Simulation summary

[r2SCAN + Boltzmann transport with a constant mean free path] Sc3MgRu2 (P4/mmm), r2SCAN structure (remark: this method missed its lab check): apparent carrier concentration from the magnitude of the mean Hall coefficient at 295 K = 2.13 ×10²² cm⁻³, Hall mobility at 295 K normalized to a 1 nm mean free path = 2.39 cm²/(V s)
[DD-PBE0] interstitial O2 in a-In2O3, for EF at the CB minimum and a reservoir of O2 gas, at the edge of a void where it settles at charge 0 as triplet O2, one O having zero metal coordination and its partner attached to In at 2.54 Å (remark: a learned potential made the glass; not checked against measurements, and a related check on crystals missed; without dispersion; one site in one model): formation energy at charge 0 = 1.15 eV, formation energy at charge -1 = 0.49 eV, formation energy at charge -2 = 0.34 eV
[RPBE//rev-vdW-DF2] the reaction HCOOH* → HCOO* + H* on Rh(111) precovered with 4.0 C per nm², 1.01 nm² cell (remark: any barrier to entering the layer is left out): apparent activation barrier, referenced to the gas-phase reactant = 0.66 eV
[RPBE on rescaled r2SCAN geometries] MoSi2 (I4/mmm, No. 139), substrate-free layer, 1.13 nm thick, parallel to the (110) plane, [1-1-1] transport, 5 ML slab, 300 K (remark: not checked against measurements): ballistic conductance per unit width at E − EF = -0.2 eV = 5.64 G₀/nm, ballistic conductance per unit width at E − EF = -0.1 eV = 5.40 G₀/nm, ballistic conductance per unit width at E − EF = +0.1 eV = 5.58 G₀/nm, ballistic conductance per unit width at E − EF = +0.2 eV = 6.23 G₀/nm
[harmonic transition-state theory on rev-vdW-DF2] Al(CH3)2Cl(ads) → Al(CH3)Cl(ads) + CH3(ads) on Mo(111) (remark: this method missed its lab check on barriers): base-10 logarithm of the forward reaction rate constant in s⁻¹ at 200 °C = 7.3, base-10 logarithm of the forward reaction rate constant in s⁻¹ at 300 °C = 8.2, base-10 logarithm of the forward reaction rate constant in s⁻¹ at 400 °C = 8.8, log10(k_rev/s⁻¹) at 300 °C, per site at unit coverages = 8.6, log10 of the probability of reaction per surface impingement from the gas at 300 °C = 0.0
[r2SCAN+rVV10 on rescaled PBEsol geometries] Co(0001) slab (P63/mmc, No. 194), no reconstruction (remark: not checked against measurements): electron work function = 5.08 eV; vs observed: Co (hcp, P63/mmc): work function = 5.1 eV ((0001) face, 300 K, photoemission)
[r2SCAN-D4//ωB97X-D3(BJ)] gas-phase reaction HfCpCl3 + Si(OH)(OSiH3)3 → Hf(OSi(OSiH3)3)Cl3 + CpH, second reactant: a molecular model of a lone silanol; surface modeled: silica (remark: not checked against measurements): enthalpy of reaction at 298 K = 1.2 kJ/mol
[HSE06 (partly with r2SCAN force constants) + T-matrix and Boltzmann transport] zincblende GaAs, substitutional Hf on the Ga site (Hf_Ga), defect charge +1, concentration 1e20 cm⁻³, carrier-phonon scattering not included (remark: the same calculation in r2SCAN missed its lab check on dopants that give free carriers; from a small supercell, whose images affect the defect strongly): average defect scattering rate of 0.5 THz phonons from mass contrast alone = 0.028 ns⁻¹, average defect scattering rate of 1 THz phonons from mass contrast alone = 0.70 ns⁻¹, average defect scattering rate of 1.5 THz phonons from mass contrast alone = 12 ns⁻¹, average defect scattering rate of 2 THz phonons from mass contrast alone = 63 ns⁻¹, average defect scattering rate of 3 THz phonons from mass contrast alone = 22 ns⁻¹, average defect scattering rate of 4 THz phonons from mass contrast alone = 6.5 ns⁻¹